At the MACE-MPA-0 (machine-learned potential) level, ZrNbN2 (P4/mmm) shows a volume of 11.6 Å³/atom.
At the MACE-MPA-0 (machine-learned potential) level, ordered Sn₀.₅Si₀.₅O₂ (I4̄) shows a volume of 18.6 Å³/atom.
At the PBEsol level, In₂Ga₂AlP₅ (C222) (remark: doubtful: it relaxed to a cell whose proportions differ from the given one's by over 8%) shows a volume of 22.2 Å³/atom.
According to rev-vdW-DF2, MgCdZn₂O₄ (P4mm) has a volume of 11.7 Å³/atom.
At the RPBE level, Zr6TiTe2 (P-62m) shows a volume of 22.7 Å³/atom.
At the r2SCAN level, SnTiSi₂O₈ (Cmmm) shows a volume of 9.5 Å³/atom.
According to PET-OMat-S (machine-learned potential), CoRuGeSi (P4mm) has a volume of 13.1 Å³/atom.
At the MACE-MPA-0 (machine-learned potential) level, LaRh₃Ga₂ (P6/mmm) (biaxially strained by +2% in the (0001) plane) shows a volume of 18.3 Å³/atom.
At the r2SCAN level, HfGe2 (Cmcm) (-0.5% biaxial strain in the (001) plane) shows a volume of 17.6 Å³/atom. As measured, unstrained HfGe2 (Cmcm) has a volume of 18.03 Å³/atom (diffraction).
According to SevenNet-l3i5 (machine-learned potential), Co₃O₄ (Fd3̄m) (biaxially strained by -2.25% in the (111) plane) (remark: not the ground state) has a volume of 9.5 Å³/atom. Experiment gives unstrained Co3O4 (Fd-3m) a volume of 9.37 Å³/atom (diffraction).
According to PET-OMAD-S (machine-learned potential), ordered Mo₀.₅W₀.₅N (P3̄m1) has a volume of 9.9 Å³/atom.
At the r2SCAN level, AgScO2 (P3m1) shows a volume of 15.3 Å³/atom.
According to r2SCAN+D3(BJ), ordered In₀.₅Ga₀.₅Se (P3m1) (biaxially strained by -0.75% in the (0001) plane) has a volume of 26.7 Å³/atom.
According to rev-vdW-DF2, VSn2Se6 (P-3m1) has a volume of 24.1 Å³/atom.
According to PET-OMat-S (machine-learned potential), AlGaZnO₄ (R3m) (ε_[112̄0] = -1.5%, uniaxial) has a volume of 10.7 Å³/atom.
According to PBEsol, VTa₂NbS₈ (Pmmm) (biaxially strained by -3% in the (001) plane) has a volume of 18.2 Å³/atom.
At the PBE+D2 level, ZrSi (Cmmm) (remark: doubtful: it relaxed to a cell whose proportions differ from the given one's by over 8%) shows a volume of 18.5 Å³/atom. In experiments on ZrSi (Cmcm), the volume is 17.49 Å³/atom (diffraction).
According to revPBE, Hf₂N₂S (Immm) has a volume of 17.0 Å³/atom.
At the vdW-DF-C09 level, NiBr₂ (R3̄m) (biaxially strained by +2.4% in the (0001) plane) shows a volume of 23.0 Å³/atom. As measured, unstrained NiBr2 (R-3m) has a volume of 24.21 Å³/atom (diffraction).
At the PBE+D3 level, K₂AuCl₃ (P3̄m1) shows a volume of 27.8 Å³/atom.
According to PET-OMAD-S (machine-learned potential), La₃C₂I (P3̄m1) has a volume of 24.3 Å³/atom.
According to LAK, Pd₂Si (Fm3̄m) has a volume of 16.2 Å³/atom. When Pd2Si (P-62m) is measured, the volume is 13.94 Å³/atom (diffraction).
At the Stillinger-Weber (force field) level, ordered Hg₀.₅Zn₀.₅S (R3m) shows a volume of 22.3 Å³/atom.
At the MACE-MPA-0 (machine-learned potential) level, Pb3Ti2SnO9 (P4/mmm) (at 6 GPa) shows a volume of 12.6 Å³/atom.
At the r2SCAN level, HfSiO₄ (P2₁/c) shows a volume of 9.9 Å³/atom. When HfSiO4 (I41/amd) is measured, the volume is 10.73 Å³/atom (diffraction).
At the LDA level, cubic sodium tungsten bronze (NaWO₃) shows a volume of 11.3 Å³/atom. When it is measured, the volume is 11.41 Å³/atom (diffraction).
According to MACE-MPA-0 (machine-learned potential), α-GeTe (R3m) has a volume of 28.6 Å³/atom. As measured, GeTe (Fm-3m) has a volume of 26.81 Å³/atom (diffraction).
At the PBE+D3 level, GeSiO4 (Cmmm) (+1.6% uniaxial strain along [100]) shows a volume of 9.0 Å³/atom.
At the r2SCAN level, In4AsP3 (P-43m) shows a volume of 26.4 Å³/atom.
At the PET-OMat-S (machine-learned potential) level, alpha-cristobalite SiO₂ (P4₃2₁2) (ε_[110] = -1%, uniaxial) shows a volume of 15.1 Å³/atom. Experiment gives unstrained SiO2 (P41212) a volume of 14.27 Å³/atom (diffraction).
At the r2SCAN level, ZrCoBi (F4̄3m) (ε_[110] = +0.75%, uniaxial) shows a volume of 19.8 Å³/atom.
According to rev-vdW-DF2, TaSnPt₂Se₈ (P2/m) has a volume of 22.9 Å³/atom.